With SevenNet-0 (machine-learned potential), we obtain for reidite (ZrSiO4) [I41/a] a volume per atom of 10.1 A^3/atom. Experimentally, it has a volume of 9.81 Å³/atom (diffraction).

Calculations on the (111) surface of cuprite copper(I) oxide (4.9 Å film) with HSE03 yield a computed minimum direct energy gap of 1.794 eV. Experiment gives bulk Cu2O (cuprite, Pn-3m) a band gap of 2.0 eV.

With HSE06@PBE, we obtain for a (111)-oriented slab of sodium sulphide (about 11 Å thick, with Ag for the outermost Na) a computed band-gap energy of 1.81 eV.

With vdW-DF-C09, we obtain for Hf5GeN8 [R-3m, no. 166] a m_h* (harmonic average over directions) of 0.604 m0.

Calculations on the point defect Sb_Cd in ordered Cd0.25Zn0.75S0.75Se0.25 [R3m, no. 160] (1 in 4) with PBEsol yield a cell spin magnetic moment of 0.998 μB and a maximum atom-resolved spin moment of 0.237 μB.

Calculations on the point defect Cd_Ga in ordered Ga0.5Al0.5 [Aem2, no. 39] (1 in 16) with PBE yield a ΔE_sub of 0.51 eV.

Calculations on ordered Ga0.5Al0.5Te [P3m1, no. 156] with PBE+D3 yield a CBM effective mass of 0.36 m0.

With PBEsol, we obtain for the point defect S_Se⁰ in ordered SnS1.5Se0.5 [Imm2, no. 44] (24-atom cell, from the pure elements) a formation energy E_f of -0.17 eV.

Calculations on the point defect P_O in HCdOCl [P63mc, no. 186] (1 in 8) with HSE06 yield a computed largest energy gap near the Fermi level of 2.169 eV, a computed gap between the highest occupied and lowest unoccupied levels of 0.000 eV, a cell spin magnetic moment of 1 μB and a maximum atom-resolved spin moment of 0.333 μB.

Calculations on the point defect Pb_Al in InAlTe3 [R-3, no. 148] (1 in 6) with PBE+D3 (remark: doubtful: it includes the strain energy of another functional's geometry) yield a ΔE_sub of 1.15 eV.

Calculations on the (001) surface of rock-salt VC [Fm-3m] (14.6 Å film) with PBE yield an average nearest-neighbor distance of 2.025 angstrom, a slab thickness between the outermost nuclei of 12.58 angstrom and a shortest interatomic distance of 1.929 angstrom.

With PBE, we obtain for the point defect V_Na⁰ in Cs2NaCl3 [P-3m1, no. 164] (24-atom cell, from the pure elements) (remark: doubtful: it includes the strain energy of another functional's geometry) a formation energy E_f of 4.87 eV.

With PBEsol, we obtain for the point defect Cd_Pd (next to 2 Ag, 4 Au and 6 Pd) in Pd2AuAg [P2/m, no. 10] (1 in 16) an electronic density of states near the Fermi level (within about 0.4 eV) of 0.514 states/eV per atom.

With r2SCAN, we obtain for wolframite-type ScTaO4 [P2/c] a volume per atom of 11.7 A^3/atom.

Calculations on the (100) surface of VCoNiSi6 [I4mm, no. 107] (5.4 Å film) with PET-OMat-S (machine-learned potential) (remark: doubtful: the cell's symmetry or starting geometry may have kept it from a lower structure) yield a specific surface energy of 1.46 J/m^2.

With SevenNet-0 (machine-learned potential), we obtain for the (001) surface of thorium dodecaboride [Fm-3m, no. 225] (11.3 Å film) a specific surface energy of 2.02 J/m^2.

Calculations on the point defect H_i⁰ in sodium iron trifluoride [Cmcm, no. 63] (30-atom cell) with HSE06 (remark: doubtful) yield a computed largest energy gap near the Fermi level of 1.567 eV.

With PBEsol, we obtain for N substituting for O (next to 1 Ti and 2 V) in HfTiV2O8 [Immm] (12.5% N) a unit-cell edge length a of 6.019 angstrom, a b-axis lattice constant of 6.412 angstrom, a lattice constant c of 6.733 angstrom and a lattice volume change on a per-atom basis of 2.701 %.

With r2SCAN, we obtain for the (11-20) surface of θ-tantalum nitride [P-6m2, no. 187] (10.2 Å film) a specific surface energy of 3.45 J/m^2.

Calculations on ordered In0.25Ga0.75N [Pm, no. 6] with PBE yield a unit-cell edge length a of 5.381 angstrom, a b-axis lattice constant of 3.299 angstrom and a lattice constant c of 5.749 angstrom.

Calculations on AgInBi [Imm2] with PET-OMat-S (machine-learned potential) yield a volume per atom of 25.6 A^3/atom.

With r2SCAN, we obtain for the (100) surface of Ga2Al3Sb5 [Imm2] (8.7 Å film) a specific surface energy of 0.62 J/m^2.

With LDA, we obtain for 2H-WSSe a CBM effective mass of 0.46 m0.

With SevenNet-0 (machine-learned potential), we obtain for ordered TaNbMo0.5W0.5P3 [Amm2, no. 38] a formation energy from the elements of -0.81 eV per atom.

Calculations on W3S3TeSe2 [Cm] with rev-vdW-DF2 yield an incompressibility of 53 GPa.

Calculations on the (11-20) surface of ordered HgS0.6Se0.4 [R3m, no. 160] (8.5 Å film) with LDA (remark: doubtful: it includes the strain energy of another functional's geometry) yield a specific surface energy of 0.29 J/m^2.

Calculations on ordered Hg0.5Zn0.5S0.5Se0.5 [P3m1, no. 156] with PBEsol yield a computed minimum direct energy gap of 0.210 eV.

With LDA, we obtain for the (11-20) surface of PdNi [R-3m, no. 166] (5.3 Å film) a net magnetic moment μ of 0.56 μB per atom.

With PBE, we obtain for the point defect In_Si (site 5 of 7) in ordered Sn0.125Si0.875C [P3m1, no. 156] (14.3% In) (remark: doubtful) a cell spin magnetic moment of 0.131 μB and a maximum atom-resolved spin moment of 0.068 μB.

Calculations on the (11-20) surface of SiGe3 [P3m1] (6.0 Å film, hydrogen-capped) with PBEsol yield a surface energy referenced to the bulk and molecular H2 of 0.193 J/m^2.

With MACE-MPA-0 (machine-learned potential), we obtain for NaSbSeTe [R3m, no. 160] an incompressibility of 30 GPa.

With r2SCAN, we obtain for the (110) surface of Al2MnCu [P4/mmm] (4.0 Å film) an E_vac − E_F of 4.41 eV.